crystal, symmetry, system, functional, result, expt.
NaNbO3, R3m, +0.75% biaxial strain in the (0001) plane, WC, computed band gap Eg 2.41 eV, "unstrained NaNbO3 (Pbcm): band gap 3.78 eV (295 K, spectroscopic ellipsometry)"
Na3SbS4, No. 217, uniaxial strain ∥ [111]: -1%, GW (G₀W₀@PBE), computed minimum direct band gap 3.400 eV, -
BiScSeTe2, -, "sheet, uniaxial strain εxx = +2.4%, x ∥ shortest lattice vector", HSEsol, electron affinity (EA) 4.57 eV, -
Ag6SnSb, No. 25, -, PBEsol, unit-cell parameter a 4.749 Å; b 5.958 Å; c-axis lattice parameter 5.200 Å; mass per unit volume 10.02 g/cm^3; mean nearest-neighbour (NN) spacing 2.917 Å; d_min(Ag–first shell) 2.903 Å, -